compound; space group; case; method; remark; result; experimental value
Ca2MgZn3; R-3m; -; r2SCAN; -; formation energy -0.22 eV/atom; -
Ta2Ti4C3N3; P3m1; -; r2SCAN; -; volume 10.2 Å³/atom; -
MgZn2S3; P3m1; under biaxial strain of +1% in the (0001) plane, other dimensions fixed; WC; -; calculated band gap 2.11 eV; -
corundum-type In2O3; R-3c; +0.75% biaxial strain in the (11-20) plane; LDA; -; calculated band gap 1.06 eV; unstrained In2O3 (corundum type, R-3c): band gap = 3.0 eV (approximate)
AgCdSeF; P4/nmm; -; N12; -; calculated band gap 0.00 eV; -
CrB-type YCo; Cmcm; -; r2SCAN; -; "density 6.106 g/cm³; mean distance to the nearest neighbour 2.529 Å; lattice constant a 4.124 Å; lattice constant b 10.10 Å; lattice constant c 3.861 Å; mean distance from the Co site to its 9 nearest neighbours 2.788 Å"; a = 4.106, b = 10.358, c = 3.906 Å (single-crystal and powder diffraction, on the paper's own axes)
Ag2HgSnS4; I-42m; -; r2SCAN; -; "density 5.568 g/cm³; mean distance to the nearest neighbour 2.475 Å; lattice constant a 5.755 Å; lattice constant c 11.94 Å; mean distance from the Hg site to its 4 nearest neighbours 2.585 Å"; Ag2HgSnS4 (orthorhombic): density = 5.774 g/cm³ (calculated from lattice parameters, X-ray)
ordered In0.2Ga0.8P; I-4; -; r2SCAN; -; hole mass (harmonic mean over directions) 0.219 m_e; -
LaNiAgGa; R3m; on the lattice of LaNiCuGa; PBEsol; without LO-TO splitting; highest zone-center phonon 241 cm-1; -
trinickel silicide; I4/mmm; -; BLYP; -; calculated band gap 0.00 eV; Ni3Si (Pm-3m): band gap = 0 eV (metallic, no gap)
In2PBi; I-42d; -; r2SCAN; -; "elastic constant C44 32.88 GPa; Poisson's ratio (Hill average) 0.289; longitudinal speed of sound in a polycrystal 3.622 km/s; transverse speed of sound in a polycrystal 1.974 km/s; elastic Debye temperature 207.8 K"; -
Mg4Au2In; R-3m; -; PBEsol; -; calculated band gap 0.00 eV; -
MgPtSi; P4/nmm; -; M06-SX; -; calculated band gap 0.00 eV; MgPtSi (phase not stated): band gap = 0 eV (a metal, no gap)
Cd3Zn4O7; R3m; -; HSEsol+SOC; -; volume 13.2 Å³/atom; -
Rb2In4IClBr4; Cmmm; -; HSE06; doubtful: the cell and its end members may not have kept one structure; energy of mixing from RbIn2ClBr2 and RbIn2IBr2 in the I4/mmm structure 6.733 meV/atom; -
ZrTi2AgN; P4/mmm; uniaxially strained by +1% along [110]; PBEsol; -; volume 15.1 Å³/atom; -
ordered Sn0.2Si0.8C; I-4; -; PBEsol; -; "long-wavelength refractive index (mean over directions) 2.791; birefringence (extraordinary less ordinary index) 0.014"; -
SC16 gallium arsenide; -; -; r2SCAN; -; volume 21.1 Å³/atom; GaAs (F-43m): volume = 22.59 Å³/atom (diffraction)
TaMoRhPt; Pmmm; -; LDA; -; "density of states within about 0.2 eV of the Fermi level 0.519 states/eV per atom; mean Fermi velocity 6.352 10⁵ m/s"; -
ordered In0.25Ga0.75P; Amm2; -; optB88-vdW; -; volume 23.3 Å³/atom; -
Pb5Sn3; R3m; -; SevenNet-l3i5 (machine-learned potential); -; lowest optical phonon at the zone centre (negative if imaginary) 12.42 cm⁻¹; -
Ti6Ga2C; Fm-3m; -; PBEsol+DMFT; -; calculated band gap 0.00 eV; -
Pt3Ni2Au; P4/mmm; -; PBEsol; -; "transverse speed of sound in a polycrystal 2.053 km/s; elastic Debye temperature 286.1 K"; -
Al2PSbO8; Cmmm; -; MACE-MPA-0 (machine-learned potential); -; "shear modulus (Hill average) 138.9 GPa; Young's modulus (Hill average) 342.4 GPa; Poisson's ratio (Hill average) 0.233; longitudinal speed of sound in a polycrystal 8.979 km/s; transverse speed of sound in a polycrystal 5.300 km/s; elastic Debye temperature 829.4 K"; -